Computed values

| formula | symmetry | system | method | remark | result | lab value |
|---|---|---|---|---|---|---|
| orthorhombic CoNiInSb | Pmma, #51 | +3% biaxial strain in the (100) plane, other dimensions held | HSE06 | doubtful: the cells may be in different spin or electronic states, so their differences needn't come from the stated change | magnetization M 0.4 Bohr magnetons per atom | - |
| orthorhombic In2Au4BiSb | Amm2, #38 | -0.8% uniaxial strain along [010] | r²SCAN | - | maximum first-shell bond length around indium 3.218 Å; avg. transverse strain εT 0.309 % | - |
| Mn2TiS4 | Cm | - | SOGGA | doubtful: it includes the strain energy of another functional's geometry | E_f -0.8 eV/atom | - |
| BeCdSiO4 | I-4 | on the lattice of BeCdGeO4 | r²SCAN | - | single-crystal elastic constant C33 106.3 GPa; single-crystal elastic constant C44 67.66 GPa; νH 0.250; longitudinal sound velocity vl (polycrystalline) 6.388 km/s; polycrystalline transverse sound velocity 3.688 km/s; Debye temperature from elastic constants 531.2 K | - |
| monoclinic ZrCr2MnO8 | Cm, #8 | on the lattice of TiCr2MnO8 | HSE06 | - | maximum local spin moment 2.550 Bohr magnetons | - |
| triclinic ordered AlSeBr0.25Cl0.25I0.5 | P1, #1 | - | r2SCAN+D3(BJ) | - | calculated min. direct gap 2.387 eV | - |
| trigonal Ni8AuCoSn2 | P3m1, #156 | - | MACE-MPA-0 (machine-learned potential) | without LO-TO splitting | maximum zone-center phonon frequency (no LO-TO splitting) 216 cm-1 | - |
| monoclinic SrMg2PbTe4 | P2/m, #10 | - | SevenNet-l3i5 (machine-learned potential) | - | bulk modulus 38 GPa | - |
| triclinic C4Br4S3 | P-1, #2 | on the lattice of C4Cl4S3 | rVV10 | doubtful | hole effective mass (harmonic mean over directions) 2.546 mₑ | - |
| rhombohedral hexabromodisilane | R-3, #148 | - | r2SCAN+D3(BJ) | - | mean atomic volume 34 A^3/atom | SiBr3 (C2/m): volume 33.76 Å³/atom (173 K, diffraction) |
| hexagonal Fe6GaSi | P-6m2, #187 | - | r²SCAN | - | density of states within about 0.2 eV of the Fermi energy 0.574 states/eV per atom; spin polarisation near the Fermi level -27.55 %; maximum local spin moment 2.559 Bohr magnetons | - |
| thortveitite-type scandium disilicate | - | at 3 GPa | mBJ | - | electron effective mass 2.70 mₑ | - |
| tetragonal Pd5SnGe | P4/mmm, #123 | - | r²SCAN | - | mean atomic volume 16 A^3/atom | - |
| MoNi3 | Pmmn | - | r²SCAN | - | mean atomic volume 12 A^3/atom | volume 11.90 Å³/atom (diffraction) |
| tetragonal NaAgZn2F6 | P4/mmm, #123 | - | HSE06 | - | calculated VBM–CBM gap 4.4 eV | - |
| CeIr3B | Pm-3m | -1.6% biaxial strain in the (001) plane | r²SCAN | - | density of states within about 0.2 eV of the Fermi energy 1.077 states/eV per atom; spin polarisation near the Fermi level 74.26 %; maximum local spin moment 0.381 Bohr magnetons | - |
| tetragonal LiFeSe2 | I-42d, #122 | - | MACE-MPA-0 (machine-learned potential) | not the ground state; without LO-TO splitting | maximum zone-center phonon frequency (no LO-TO splitting) 288 cm-1 | - |
| alpha-cristobalite SiO2 | P41212 | +4.5% shear strain between [001] and [110] | HSE06 | - | calculated VBM–CBM gap 7.3 eV | unstrained SiO2 (α-quartz, P3121): band gap 8.9 eV |
| tetragonal MnCo2Ni | I-4m2, #119 | - | GGA-PBEsol | - | bulk modulus 243 GPa | - |
| tetragonal SrAu2Ga2 | P4/nmm, #129 | at 3 GPa | MS-PBEl | - | calculated VBM–CBM gap 0.0 eV | - |
| tetragonal FeAgCu2 | I-4m2, #119 | - | HSE06 | - | density of states within about 0.2 eV of the Fermi energy 0.205 states/eV per atom; spin polarisation near the Fermi level 10.33 %; maximum local spin moment 3.468 Bohr magnetons | - |
| Cu3TaS3Te | R3m | -1% uniaxial strain along [1-100] | HSE06 | - | length of lattice vector c 9.471 Å; density 5.444 g/cm^3; mean NN distance 2.355 Å; minimum first-shell distance around Te 2.631 Å; maximum first-shell bond length around tellurium 2.639 Å; avg. transverse strain εT 0.272 % | - |
| HfTa2SiC4 | P3m1 | - | r²SCAN | - | density 9.469 g/cm^3; mean NN distance 2.013 Å; lattice constant a 3.358 Å; length of lattice vector c 11.07 Å; average distance from the Hf site to its 4 nearest neighbors 2.140 Å | - |
| rhombohedral Mg2TiAu2Ga2 | R-3m, #166 | - | GGA-PBEsol | - | density of states within about 0.2 eV of the Fermi energy 0.543 states/eV per atom | - |
| rhombohedral Ga6InP6Sb | R3m, #160 | - | HSE06 | - | calculated VBM–CBM gap 0.6 eV | - |
| Tl4CsH5 | R-3m | - | vdW-DF3-opt2 | doubtful: it includes the strain energy of another functional's geometry | E_f 0.3 eV/atom | - |
| orthorhombic NbW | Cmmm, #65 | - | MS2 | - | mean atomic volume 17 A^3/atom | - |
| cubic TiBi | P213, #198 | - | GGA-PBEsol | - | bulk modulus 98 GPa | - |
| orthorhombic LiSb3O4Br2 | Amm2, #38 | - | r²SCAN | - | E_f -1.4 eV/atom | - |
| hexagonal RuAl3 | P63/mmc, #194 | - | GGA-PBEsol | - | mean atomic volume 15 A^3/atom | - |
| monoclinic Rb2SrZn2S4 | C2/m, #12 | - | GGA-PBEsol | - | E_f -1.3 eV/atom | - |
| trigonal NbCr3Al2C2 | P3m1, #156 | -3% biaxial strain in the (0001) plane, other dimensions held | r²SCAN | - | mean NN distance 2.126 Å; minimum first-shell distance around C 1.915 Å; maximum first-shell bond length around carbon 2.158 Å | - |